Simulation summary

1. Pt (platinum) in Fm-3m, No. 225: r²SCAN elastic stiffness coefficient c44 62.81 GPa, Poisson's ratio νH in the Hill approximation 0.406, vL (polycrystal) 4.052 km/s, isotropic aggregate VS 1.609 km/s, Debye temperature from elastic constants 218.5 K; vs measured: C44 = 76.5 GPa (fcc), Poisson's ratio = 0.377 (cast), longitudinal speed of sound = 4.08 km/s (polycrystal), transverse speed of sound = 1730 m/s (293 K), Debye temperature = 225 K (fcc, 298 K)
2. MnHg in Pm-3m, No. 221, on the lattice of MnPd: GGA-PBE mean nearest-neighbour (NN) spacing 2.704 angstrom, average distance from the Hg site to its 8 nearest neighbors 2.704 angstrom
3. InGaSb₂ in P3m1, No. 156, +4.5% shear strain between [11-20] and [1-100]: GGA-PBEsol minimum optical phonon frequency ω_min at the Γ point (imaginary modes negative) 29.37 cm⁻¹
4. wurtzite gallium monoarsenide, -1.5% biaxial strain in the (0001) plane: MACE-MPA-0 (machine-learned potential) volume 23.2 Å³ per atom; vs measured: unstrained GaAs (F-43m): volume = 22.59 Å³/atom (diffraction)
5. Ba₃AlAs₃ in Cmce, No. 64, +3% biaxial strain in the (001) plane: GGA-PBEsol CBM effective mass 0.64 m_0
6. purple plague (gold dialuminide) in Fm-3m, No. 225: GGA-PBEsol volume 18.1 Å³ per atom; vs measured: volume = 18.00 Å³/atom (diffraction)
7. BaSrZr₂O₆ in Pmm2, No. 25: HSEsol theoretical electronic band gap 4.69 eV
8. Pb₂SnTiO₆ in Pmm2, No. 25: LAK (remark: doubtful: it includes the strain energy of another functional's geometry) enthalpy of formation -2.20 eV/atom
9. InGa₃O₆ in Cm, No. 8, -2% biaxial strain in the (010) plane: r²SCAN CBM effective mass 0.24 m_0
10. LiH2N in P-421m: PBE+D3 total energy with respect to the I-4 structure 11.15 meV atom⁻¹
11. KEuPd₅Cu₅ in Cmm2, No. 35: RPBE+U net magnetic moment μ 0.58 μB/atom
12. NaNO₃ (nitrate of soda) in R3m, No. 160: GGA-PBE (remark: without LO-TO splitting) highest optical phonon frequency at Γ 1349 cm⁻¹; vs measured: NaNO3 (R-3c): highest zone-centre phonon = 1384 cm⁻¹ (powder, film, micro-Raman)